Simulation summary

Calculations on a (110) slab of MoReS2Te2 (space group Imm2) (film thickness 5.0 Å) with PET-OMat-S (machine-learned potential) yield a specific surface energy of 0.6 J/m2.
Calculations on MgZn4SSe4 (space group R3m) with BLYP (remark: doubtful: it includes the strain energy of another functional's geometry) yield a formation energy from the elements of -0.9 eV atom⁻¹.
With HSE06@PBE, we obtain for the (110) surface of rock-salt PbTe (space group Fm-3m) (18.6 Å film) a calculated Eg (direct) of 1.257 eV. Experiment gives bulk PbTe (rocksalt, Fm-3m) a smallest direct gap of 0.32 eV (300 K, direct).
With r2SCAN+rVV10, we obtain for rhombohedral Bi (space group R-3m) a calculated band-gap energy of 0.0 eV. In the lab, it shows a smallest direct gap of 0.01 eV (semimetal, gap at L point, approximate).
Calculations on Pb3S2Se (space group C2/m) with PET-MAD-S 1.6 (machine-learned potential) yield a formation energy from the elements of -0.7 eV atom⁻¹.
With r²SCAN, we obtain for a (10-10) slab of Ta2NbP3 (tantalum niobium phosphide) (space group P-62m) (film thickness 19.7 Å) an E_vac − EF of 4.3 eV.
With vdW-DF-C09, we obtain for a (11-20) slab of GaInNSb (space group R3m) (film thickness 5.8 Å) (remark: doubtful) an E_vac − EF of 4.6 eV.
Calculations on a (010) slab of orthorhombic lead dichloride (film thickness 4.5 Å) with r²SCAN yield an ionization potential (IP) of 7.5 eV.
With HSE06@PBE, we obtain for a (001) slab of rock-salt zinc(II) oxide (space group Fm-3m) (film thickness 17.1 Å) a calculated Eg (direct) of 3.756 eV. In experiments on bulk ZnO (P63mc), the band gap is 3.4 eV (298 K).
Calculations on thiospinel cobalt(II,III) sulfide with PBEsol yield a formation energy from the elements of -0.6 eV atom⁻¹. Experimentally, it has a formation enthalpy of -347.5 kJ/mol (linnaeite, 298 K).
Calculations on a neutral Sc vacancy (site 1 of 2) in Sc2GaAl3N6 (space group Cm) (36-atom cell) with PBEsol yield a max. atomic spin moment ms of 0.486 Bohr magnetons.
Calculations on Ga at the Hg position in CsCl-type CaHg (space group Pm-3m) (site fraction 1/16) with r²SCAN yield an a-axis lattice constant of 3.754 Å, a mean dopant–neighbour distance over the 8 closest atoms of 3.222 Å and a relative change in mean atomic volume of -0.409 %.
With PBEsol, we obtain for a (10-10) slab of intermetallic MgAg (space group R-3m) (film thickness 3.5 Å) (remark: doubtful) a DOS near EF (about ±0.2 eV) of 0.365 states/eV per atom.
Calculations on a (11-20) slab of cesium monoxide (space group R-3m) (film thickness 4.2 Å) with PBE yield an electron affinity of 1.3 eV. In the lab, Cs2O (R-3m) shows an electron affinity of 0.6 eV.
With PBEsol, we obtain for the (110) surface of Hf2ZrCN2 (space group I4mm) (9.1 Å film) an average nearest-neighbour interatomic distance of 2.184 Å, a separation of the film's two opposite outermost atomic planes of 6.960 Å and a shortest interatomic distance of 2.078 Å.
Calculations on ordered Ta0.5Nb0.5 (space group P21/m) with PET-OMAD-S (machine-learned potential) yield an isotropic shear modulus μ (Hill approximation) of 22.88 GPa, an aggregate Young's modulus Y (VRH) of 65.53 GPa, a polycrystalline Poisson's ratio ν (Hill average) of 0.432, a polycrystalline longitudinal sound velocity of 3.850 km s⁻¹, a transverse sound velocity vt of the polycrystalline aggregate of 1.331 km s⁻¹ and a θD^el of 173.2 K. In experiments on Ta0.5Nb0.5 (alloy, Im-3m), the Debye temperature is 260 K (calorimetric, low-temperature specific heat).
With SevenNet-0 (machine-learned potential), we obtain for the (001) surface of ReSTe (space group F-43m) (5.1 Å film) a specific surface energy of 0.3 J/m2.
With PBE+D3(BJ), we obtain for a 2D sheet of ordered W0.5Mo0.5Te2 (space group Pmn21) (1L nanosheet) an average nearest-neighbour interatomic distance of 2.735 Å, a distance between the outermost atomic planes of 4.163 Å, an a-axis lattice constant of 3.426 Å and a cell parameter along the b axis of 6.270 Å.
With PBEsol, we obtain for ordered Zr0.5Ti0.5Si2 (space group Pmmn) (remark: doubtful: it includes the strain energy of another functional's geometry) a formation energy from the elements of -0.7 eV atom⁻¹.
With PET-OMat-S+D3(BJ) (machine-learned potential), we obtain for a neutral native S interstitial in 2H-molybdenum(IV) sulfide (24-site supercell, μ_Mo at the Mo-rich limit) (remark: doubtful: the cells may differ in a second way, such as a distortion that only some of them made, so their differences needn't come from the stated change) an E_form of 4.0 eV.
With PET-OMAD-S (machine-learned potential), we obtain for a (100) slab of YSc2InN4 (yttrium scandium indium nitride) (space group I4/mmm) (film thickness 9.3 Å) a specific surface energy of 1.0 J/m2.
Calculations on the (010) surface of KNa2Cl3 (space group Immm) (11.8 Å film) with r2SCAN+D3(BJ) yield an ionization potential (IP) of 6.7 eV.
Calculations on a (001) slab of orthorhombic chromium monoboride (film thickness 14.5 Å) with r²SCAN (remark: doubtful) yield a DOS near EF (about ±0.2 eV) of 0.540 states/eV per atom, a spin polarisation near the Fermi level of 8.89 % and a max. atomic spin moment ms of 1.945 Bohr magnetons.
With optB88-vdW, we obtain for Cl at the S position in 1T-PtSSe (site fraction 1/9) (remark: doubtful: it includes the strain energy of another functional's geometry) a ΔE_sub of 0.3 eV.